vdW-DF-C09 run on cuprite copper(I) oxide, (1 1 1) face, 4.9 Å thick finished: IP = 5.42 eV [measured: ionisation energy 5.62 eV (cuprite, simple cubic, (111) face, 300 K, photoemission with 6 eV laser light)]
PBE run on CuAl3 (space group R-3m, rhombohedral), (0 1 0) face, 5.6 Å thick (remark: doubtful: it includes the strain energy of another functional's geometry) finished: γ_surf = 0.98 J/m2
PBEsol run on LiSbTe2 (space group R-3m, rhombohedral), (11-20) face, 8.5 Å thick finished: IP = 4.65 eV
PBE run on FeB-type titanium monosilicide, (1 0 0) face, 13.1 Å thick finished: γ_surf = 2.33 J/m2
PBE run on ZnInAlS4 (space group R3m, rhombohedral), (11-20) face, 9.9 Å thick finished: IP = 5.76 eV
PBEsol run on Mo3SeS5, two-dimensional structure (remark: doubtful) finished: E_vac − E_CBM = 3.91 eV
PBEsol run on CoPd2Ni2 (space group I4mm, tetragonal), (1 1 0) face, 3.7 Å thick finished: electronic density of states near the Fermi level (within about 0.2 eV) = 1.510 states/eV per atom, spin polarization near the Fermi level = -79.31 %, maximum local spin moment = 2.039 μ_B
PBEsol run on Ge2STe (space group Cm), (010) surface, 6.0 Å film finished: IP = 5.02 eV
PBE run on LiB2C4 (space group Cmmm), neutral Li vacancy, 28-atom cell, from the pure elements finished: energy of formation = 2.34 eV
r²SCAN run on SrAl2Si2 (space group P-3m1, trigonal), Ga on the Al site, 1-in-12 replacement finished: lattice parameter along the a axis = 4.187 Å, cell length c = 7.437 Å, average bond length at the dopant site (4 nearest neighbors) = 2.537 Å, atomic volume change ΔΩ/Ω0 = -0.097 %
PBEsol run on WTi3C4 (space group R-3m, rhombohedral), neutral C vacancy (next to 6 Ti), 32-atom supercell finished: electronic density of states near the Fermi level (within about 0.4 eV) = 0.322 states/eV per atom
PW91 run on AlAs (aluminum arsenide) (space group I-4m2, tetragonal), at a (001) biaxial strain of +1.5% finished: calculated largest energy gap near the Fermi level = 1.356 eV, calculated HOMO-LUMO gap = 1.356 eV [measured: unstrained AlAs (F-43m): band gap 2.16 eV]
LDA run on Bi2Te2Se (space group R-3m, rhombohedral) finished: E_f = -0.28 eV atom⁻¹ [measured: formation enthalpy -112 kJ/mol]
r²SCAN run on hcp lanthanum (space group P63/mmc, hexagonal), (10-10) face, 6.3 Å thick finished: E_vac − EF = 3.02 eV [measured: La (α, hexagonal, P63/mmc): work function 3.5 eV]
vdW-DF run on TaWS4 (space group P-6m2, hexagonal), neutral S vacancy (next to 3 Ta), 24-atom supercell (remark: doubtful) finished: electronic density of states near the Fermi level (within about 0.4 eV) = 0.244 states/eV per atom
r²SCAN run on LaNiZnSi (space group Cmmm, orthorhombic), (1 0 0) face, 10.4 Å thick finished: E_vac − EF = 3.61 eV
PBE run on RuCuAl2 (space group Cmme, orthorhombic) finished: lattice parameter along the a axis = 5.107 Å, lattice parameter b = 8.215 Å, cell length c = 5.162 Å, ρ_calc = 6.704 g/cm3, average nearest-neighbor distance ⟨dNN⟩ = 2.560 Å, minimum distance between any two atoms = 2.553 Å
PBEsol run on Ca2Ge2Se3Te3 (space group Cm, monoclinic), (0 1 0) face, 4.8 Å thick finished: IP = 4.98 eV
MACE-MPA-0+D3(BJ) (machine-learned potential) run on SnO2 (tin dioxide) (space group Cmmm, orthorhombic), neutral Sn vacancy (site 2 of 2), O-rich chemical potentials, 24 atoms per supercell, biaxial ε∥ = -2.4% in (110) finished: energy of formation = 6.49 eV
revPBE run on B2 ruthenium aluminide (space group Pm-3m, cubic) finished: electronic density of states near the Fermi level (within about 0.2 eV) = 0.773 states/eV per atom, average band velocity magnitude at EF = 5.658 10⁵ m/s
PBEsol run on normal spinel nickel aluminate finished: average volume per atom = 9.4 Å³ per atom
PBE run on HfTaNbC3 (space group P-3m1, trigonal), Zr on the Hf site, 1-in-6 replacement finished: lattice parameter along the a axis = 3.210 Å, cell length c = 15.70 Å, average bond length at the dopant site (6 nearest neighbors) = 2.314 Å, atomic volume change ΔΩ/Ω0 = 0.220 %
HSE06 run on C (carbon) (space group R-3m, rhombohedral), two-dimensional structure, 3-layer slab (remark: doubtful) finished: E_vac − EF = 4.34 eV [measured: C (graphene, P63/mmc): work function 4.5 eV (monolayer, UPS)]
PBEsol run on HfTaNb2N4 (space group P3m1, trigonal), neutral Ta-on-Nb antisite (site 1 of 2), 32-atom simulation cell, with respect to the elemental phases finished: energy of formation = 0.17 eV
r²SCAN run on MoB2 (molybdenum diboride) (space group P63/mmc, hexagonal) (remark: doubtful) finished: electronic density of states near the Fermi level (within about 0.4 eV) = 0.277 states/eV per atom
PET-OMat-S (machine-learned potential) run on TiCo2Al (space group P4/mmm, tetragonal), (1 1 0) face, 4.2 Å thick finished: γ_surf = 1.90 J/m2
PBE run on CaGa3Si (space group I4mm, tetragonal), (1 0 0) face, 4.5 Å thick finished: electronic density of states near the Fermi level (within about 0.2 eV) = 0.572 states/eV per atom
MACE-MPA-0 (machine-learned potential) run on Sn3SiO8 (space group P2/m, monoclinic) finished: bulk modulus K = 196 GPa
PW91 run on KAuCl4 (potassium tetrachloroaurate(III)) (space group I4/mcm, tetragonal), (1 0 0) face, 7.1 Å thick (remark: doubtful: it includes the strain energy of another functional's geometry) finished: γ_surf = 0.07 J/m2
LDA run on GeSn3 (space group P2/m, monoclinic), neutral Ge vacancy, 32-site supercell, μ_Sn at the Sn-rich limit finished: energy of formation = 0.97 eV
PBE run on MoSeS (space group P-3m1), sheet, 2 layers finished: IP = 5.80 eV
SevenNet-l3i5+D3(BJ) (machine-learned potential) run on Mg2SiGeN4 (space group Pc, monoclinic) finished: shear sound speed (polycrystalline) = 4.886 km s⁻¹, elastic Debye temperature θD = 723.2 K